| Crystal | Symmetry | System | Functional | Result | experimental value |
|---|---|---|---|---|---|
| orthorhombic WNi4 | Immm, no. 71 | - | r2SCAN | crystallographic density Dx 12.03 g/cm3; mean nearest-neighbor separation 2.461 Å; unit-cell edge length a 2.582 Å; b lattice parameter 3.566 Å; lattice parameter c 12.55 Å; average distance d_avg from W to the 12 nearest atoms 2.557 Å | - |
| Hf3Zr3N2 | R32 | 1 + 1 superlattice | r2SCAN | crystallographic density Dx 9.795 g/cm3; mean nearest-neighbor separation 2.241 Å; unit-cell edge length a 5.605 Å; lattice parameter c 15.65 Å; average distance d_avg from Hf to the 2 nearest atoms 2.220 Å; average distance d_avg from Zr to the 2 nearest atoms 2.277 Å | - |
| MoPt2 | Immm | - | r2SCAN | crystallographic density Dx 17.76 g/cm3; mean nearest-neighbor separation 2.731 Å; unit-cell edge length a 2.760 Å; b lattice parameter 3.961 Å; lattice parameter c 8.315 Å; average distance d_avg from Mo to the 12 nearest atoms 2.773 Å | a = 2.765, b = 3.938, c = 8.296 Å (diffraction, on the paper's own axes) |
| hexagonal Ni6SnSb | P-6m2, no. 187 | 1 + 1 superlattice | r2SCAN | crystallographic density Dx 9.796 g/cm3; mean nearest-neighbor separation 2.552 Å; unit-cell edge length a 5.237 Å; lattice parameter c 4.230 Å; average distance d_avg from Sn to the 12 nearest atoms 2.626 Å; average distance d_avg from Sb to the 12 nearest atoms 2.622 Å | - |
| trigonal VMoWSi3C6 | P3m1, no. 156 | 2 + 2 superlattice | r2SCAN | crystallographic density Dx 5.929 g/cm3; mean nearest-neighbor separation 1.917 Å; unit-cell edge length a 3.104 Å; lattice parameter c 32.70 Å; average distance d_avg from Mo to the 4 nearest atoms 2.044 Å; average distance d_avg from W to the 4 nearest atoms 2.050 Å | - |
| tetragonal ordered Sc0.5In0.5N | P-421m, no. 113 | 2 + 2 superlattice | HSE06 | crystallographic density Dx 5.007 g/cm3; mean nearest-neighbor separation 2.093 Å; unit-cell edge length a 5.934 Å; lattice parameter c 7.073 Å; average distance d_avg from In to the 4 nearest atoms 2.164 Å; average distance d_avg from Sc to the 4 nearest atoms 2.101 Å | - |
| tetragonal Mn4BC | P4/mcc, no. 124 | 1 + 1 superlattice | PBEsol | crystallographic density Dx 8.003 g/cm3; mean nearest-neighbor separation 2.076 Å; unit-cell edge length a 4.854 Å; lattice parameter c 4.273 Å; average distance d_avg from B to the 10 nearest atoms 2.132 Å; average distance d_avg from C to the 10 nearest atoms 2.079 Å | - |
| orthorhombic ordered Ba0.5Sr0.5Mg3Ag2 | Pmmm, no. 47 | 1 + 1 superlattice | r2SCAN | crystallographic density Dx 4.490 g/cm3; mean nearest-neighbor separation 2.991 Å; unit-cell edge length a 4.619 Å; b lattice parameter 6.086 Å; lattice parameter c 10.55 Å; average distance d_avg from Sr to the 18 nearest atoms 3.690 Å | - |
| BGe2As | I-42d | - | HSE06 | crystallographic density Dx 5.393 g/cm3; mean nearest-neighbor separation 2.183 Å; unit-cell edge length a 5.241 Å; lattice parameter c 10.36 Å; average distance d_avg from Ge to the 2 nearest atoms 2.091 Å | - |
| tetragonal HfTiRhAu3 | P4mm, no. 99 | 2 + 2 superlattice | r2SCAN | crystallographic density Dx 14.98 g/cm3; mean nearest-neighbor separation 2.767 Å; unit-cell edge length a 3.441 Å; lattice parameter c 17.22 Å; average distance d_avg from Hf to the 10 nearest atoms 2.853 Å; average distance d_avg from Ti to the 10 nearest atoms 2.805 Å | - |
| BaSrAu2Si2 | P-6m2 | 2 + 2 superlattice | r2SCAN | crystallographic density Dx 7.244 g/cm3; mean nearest-neighbor separation 2.809 Å; unit-cell edge length a 4.306 Å; lattice parameter c 19.28 Å; average distance d_avg from Sr to the 12 nearest atoms 3.387 Å; average distance d_avg from Ba to the 12 nearest atoms 3.539 Å | - |
| WC-type MoN | P-6m2 | - | r2SCAN | crystallographic density Dx 9.026 g/cm3; mean nearest-neighbor separation 2.182 Å; unit-cell edge length a 2.865 Å; lattice parameter c 2.845 Å; average distance d_avg from Mo to the 6 nearest atoms 2.182 Å | a = 2.87, c = 2.81 Å (Bh); MoN (hexagonal): density = 9.2 g/cm³ (298 K) |
| K2ZrTiO6 | Cm | 1 + 1 superlattice | HSE06 | crystallographic density Dx 3.888 g/cm3; mean nearest-neighbor separation 1.963 Å; unit-cell edge length a 10.64 Å; b lattice parameter 4.085 Å; lattice parameter c 7.052 Å; β (conventional cell) 119.2 degrees | - |
| trigonal Ti6AlSn | P-3m1, no. 164 | 2 + 2 superlattice | r2SCAN | crystallographic density Dx 5.215 g/cm3; mean nearest-neighbor separation 2.853 Å; unit-cell edge length a 5.824 Å; lattice parameter c 9.386 Å; average distance d_avg from Sn to the 12 nearest atoms 2.915 Å; average distance d_avg from Al to the 12 nearest atoms 2.879 Å | - |
| CaYSeS | P4/mmm | 3 + 3 superlattice | r2SCAN | crystallographic density Dx 4.292 g/cm3; mean nearest-neighbor separation 2.806 Å; unit-cell edge length a 4.035 Å; lattice parameter c 17.11 Å; average distance d_avg from Se to the 6 nearest atoms 2.875 Å; average distance d_avg from S to the 6 nearest atoms 2.831 Å | - |
| orthorhombic RhPt2AlGa | Cmmm, no. 65 | 1 + 1 superlattice | r2SCAN | crystallographic density Dx 13.41 g/cm3; mean nearest-neighbor separation 2.555 Å; unit-cell edge length a 2.932 Å; b lattice parameter 16.82 Å; lattice parameter c 5.927 Å; average distance d_avg from Al to the 13 nearest atoms 2.722 Å | - |
| orthorhombic Ca2Pt2Cd | Immm, no. 71 | - | r2SCAN | crystallographic density Dx 8.646 g/cm3; mean nearest-neighbor separation 2.818 Å; unit-cell edge length a 4.451 Å; b lattice parameter 5.896 Å; lattice parameter c 8.530 Å; average distance d_avg from Cd to the 4 nearest atoms 2.755 Å | - |
| rhombohedral Ca4Co3Ir3Pb2 | R-3m, no. 166 | 2 + 2 superlattice | PBEsol | crystallographic density Dx 9.737 g/cm3; mean nearest-neighbor separation 2.740 Å; unit-cell edge length a 5.467 Å; lattice parameter c 52.50 Å; average distance d_avg from Ir to the 6 nearest atoms 2.751 Å; average distance d_avg from Co to the 6 nearest atoms 2.698 Å | - |
| tetragonal Cr2Ga | I4/mmm, no. 139 | - | r2SCAN | crystallographic density Dx 7.847 g/cm3; mean nearest-neighbor separation 2.447 Å; unit-cell edge length a 2.951 Å; lattice parameter c 8.443 Å; average distance d_avg from Ga to the 14 nearest atoms 2.710 Å | - |
| orthorhombic K2Ga2O2TeS | Pmm2, no. 25 | 1 + 1 superlattice | r2SCAN | crystallographic density Dx 3.682 g/cm3; mean nearest-neighbor separation 2.236 Å; unit-cell edge length a 3.332 Å; b lattice parameter 4.016 Å; lattice parameter c 13.80 Å; average distance d_avg from Te to the 2 nearest atoms 2.669 Å | - |
| rhombohedral CsNiS2 | R-3m, no. 166 | - | r2SCAN | crystallographic density Dx 4.845 g/cm3; mean nearest-neighbor separation 2.646 Å; unit-cell edge length a 3.647 Å; lattice parameter c 22.82 Å; average distance d_avg from Ni to the 6 nearest atoms 2.399 Å | - |
| Ti2Pt2CuPdAu2 | P-4m2 | 2 + 2 superlattice | r2SCAN | crystallographic density Dx 14.29 g/cm3; mean nearest-neighbor separation 2.744 Å; unit-cell edge length a 3.931 Å; lattice parameter c 15.78 Å; average distance d_avg from Pd to the 12 nearest atoms 2.788 Å; average distance d_avg from Cu to the 12 nearest atoms 2.779 Å | - |
| orthorhombic TiCrAu10 | Pmmm, no. 47 | 1 + 1 superlattice | r2SCAN | crystallographic density Dx 16.56 g/cm3; mean nearest-neighbor separation 2.848 Å; unit-cell edge length a 4.004 Å; b lattice parameter 4.168 Å; lattice parameter c 12.44 Å; average distance d_avg from Cr to the 12 nearest atoms 2.883 Å | - |
| trigonal Ru6Co4CuNi | P3m1, no. 156 | 1 + 1 superlattice | PBEsol | crystallographic density Dx 10.95 g/cm3; mean nearest-neighbor separation 2.502 Å; unit-cell edge length a 2.628 Å; lattice parameter c 24.46 Å; average distance d_avg from Ni to the 12 nearest atoms 2.566 Å; average distance d_avg from Cu to the 12 nearest atoms 2.604 Å | - |